First-principles data

DFT-PBE gives Ni7Si4 (No. 187) (ε_biax = -0.5% in the (0001) plane) an average DOS within approximately ±0.4 eV of the Fermi level of 0.473 states/eV per atom.
DFT-PBE gives Pb2TiMnO6 (No. 123) (ε_biax = -1% in the (001) plane) a lattice parameter a of 3.895 Å, a c of 7.866 Å, a mass per unit volume of 8.531 g cm⁻³, an average nearest-neighbor distance of 2.092 Å, a d_min(Mn–first shell) of 1.911 Å and a longest Mn bond length in the first coordination shell of 1.948 Å.
DFT-PBEsol gives HfTiO4 (hafnium titanate) (No. 14) (remark: without LO-TO splitting) a highest-frequency Γ mode without LO–TO splitting of 793 cm-1.
DFT (r2SCAN) gives SrAu5 (No. 191) (remark: doubtful) a c of 4.607 Å. As measured, SrAu5 (P6/mmm) has a = 5.627, c = 4.616 Å (diffraction).
DFT-PBEsol predicts that ZrSe2 (zirconium diselenide) (No. 29) has a mass per unit volume of 6.150 g cm⁻³, an average nearest-neighbor distance of 2.631 Å, a lattice parameter a of 6.669 Å, a cell parameter along the b axis of 6.330 Å, a c of 6.375 Å and a Se-site bond distance averaged over the first neighbor shell of 2.734 Å. Experiment gives ZrSe2 (hexagonal, P-3m1) a density of 5.48 g/cm³.
vdW-DF-cx predicts that HfN (hafnium mononitride) (No. 187) has an average volume per atom of 12 Å3/atom. When HfN (Fm-3m) is measured, the volume is 11.53 Å³/atom (diffraction).
WC gives InP (indium(III) phosphide) a CBM effective mass of 0.03 mₑ. Measurements on InP (F-43m) find an electron mass of 0.077 m_e (zincblende, 300 K).
GFN1-xTB (tight binding) predicts that Sn2GeSi (No. 25) (ε_biax = +1% in the (001) plane) has an E(ε) − E(0) of 1.253 meV per atom and a mean biaxial stress (tension positive) of 0.737 GPa.
DFT-PBEsol predicts that L12 Fe3Pd has a ΔH_f of 0.1 eV per atom.
DFT-PBE predicts that ZrRu2N3 (No. 139) has a largest local magnetic moment (spin contribution) of 0.430 μB.
DFT (r2SCAN) predicts that Ga3AlN4 (No. 65) (remark: without LO-TO splitting) has a highest-frequency Γ mode without LO–TO splitting of 698 cm-1.
DFT-PBEsol predicts that Pb2ZrTiO6 (PZT 50/50) (No. 107) has a lattice parameter a of 5.664 Å, a c of 8.313 Å, a mass per unit volume of 8.089 g cm⁻³, an average nearest-neighbor distance of 2.046 Å and a shortest Pb–X distance (X any atom) of 2.537 Å.
PBE+D3(BJ) predicts that WMoS2Se2 (No. 156) (ε_biax = +0.5% in the (0001) plane) has a hole conductivity effective mass (directional harmonic mean) of 0.736 mₑ.
PBE+D3(BJ) predicts that Pt2ZrS5Se (No. 156) has an average volume per atom of 19 Å3/atom.
hybrid DFT (HSE06) gives rhombohedral BFO (No. 161) (under 6 GPa) a net spin moment of 0.0 μB per atom. Experiment gives BiFeO3 (perovskite) a saturation moment per atom of 0.01 μB (in a saturating field, 5 K, weak ferromagnetism of canted antiferromagnet, epitaxial film, SQUID magnetometry).
rSCAN predicts that Sn2CdSeTe2 (No. 156) (remark: doubtful) has an average DOS within approximately ±0.2 eV of the Fermi level of 0.030 states/eV per atom.